Computed values

Compound & Space group & Case & Functional & Result & experiment \\
\hline
K$_{2}$Ca$_{2}$CuO$_{2}$(CO$_{3}$)$_{2}$ & Fmmm, No. 69 & - & r2SCAN linear response, mean field & mean-field Néel temperature by linear response 410 K & - \\
KAgH$_{2}$ & I4/mcm, No. 140 & - & a fit to the RPA's screening (on r2SCAN's bands) & inverse range of the screening 1.18 Å⁻¹ & - \\
RbBaHfTaO$_{6}$ & P4/nmm, No. 129 & - & r2SCAN & formation energy -3.28 eV/atom & - \\
LiFe$_{5}$S$_{8}$ & P$\bar{4}$2m, No. 111 & - & r2SCAN & volume 20.9 Å³/atom & - \\
TaOI$_{2}$ & C2/m, No. 12 & - & r2SCAN+rVV10 & density 6.97 g/cm³; energy above competing phases -15 meV/atom; cohesive energy 5.00 eV/atom & - \\
CsSiCl$_{3}$ & R3m, No. 160 & - & r2SCAN+rVV10 & magnetic moment 0.00 μB/atom & - \\
full-Heusler Na$_{2}$TlSb & - & - & HSE06 & calculated band gap 0.78 eV & - \\
Mg$_{5}$B$_{6}$O$_{14}$ & C2/c, No. 15 & - & PBE0 & volume 9.7 Å³/atom & - \\
CsAuBrCl$_{2}$ & Imm2, No. 44 & - & r2SCAN+rVV10 & formation energy -1.22 eV/atom & - \\
Hf2Ru4BeAs & P4/mmm & - & r2SCAN & volume 14.6 Å³/atom & - \\
Mn$_{2}$VSbO$_{6}$ & R3, No. 146 & - & r2SCAN & magnetic moment 0.20 μB/atom & - \\
MgNb2N4 & P41212 & - & r2SCAN & density 5.11 g/cm³; energy above competing phases 27 meV/atom; cohesive energy 5.94 eV/atom & - \\
LuGa$_{3}$ & P6$_{3}$/mmc, No. 194 & - & r2SCAN & calculated band gap 0.00 eV & LuGa3 (Pm-3m): band gap 0 eV (a metal, no gap) \\
Na$_{2}$MnGe$_{2}$Se$_{6}$ & I4/mcm, No. 140 & - & r2SCAN+rVV10 & formation energy -0.74 eV/atom & - \\
KPrO$_{2}$ & R$\bar{3}$m, No. 166 & - & HSE06 & volume 18.2 Å³/atom & volume 17.83 Å³/atom (diffraction) \\
Mn$_{4}$Fe$_{3}$Nb$_{3}$O$_{20}$ & Cmmm, No. 65 & - & r2SCAN+U & calculated least direct gap 0.76 eV & - \\
MnP & P2$_{1}$3, No. 198 & spin polarization neglected & PBE & volume 11.3 Å³/atom & MnP (Pnma): volume 12.34 Å³/atom (diffraction) \\
ordered Li$_{3}$Sb$_{0.5}$As$_{0.5}$ & I4$_{1}$/amd, No. 141 & - & r2SCAN & density 3.10 g/cm³; energy above competing phases 26 meV/atom; cohesive energy 2.62 eV/atom & - \\
Si & Pm, No. 6 & - & PBE & calculated band gap 0.00 eV & Si (diamond-type): band gap 1.1 eV (indirect) \\
pyroxene NaGe$_{2}$VO$_{6}$ & - & - & r2SCAN & magnetic moment 0.00 μB/atom & - \\
RbLu$_{2}$F$_{7}$ & C2/m, No. 12 & - & r2SCAN+rVV10 & magnetic moment 0.00 μB/atom & - \\
NaNiInF6 & P321 & - & r2SCAN+U & density 4.36 g/cm³; energy above competing phases -3 meV/atom & - \\
AlSiSe$_{3}$ & R$\bar{3}$, No. 148 & - & r2SCAN+rVV10 & density 4.29 g/cm³; energy above competing phases -3 meV/atom; cohesive energy 4.06 eV/atom & - \\
rock-salt ZrC & Fm-3m & - & PBEsol & magnetic moment 0.00 μB/atom & - \\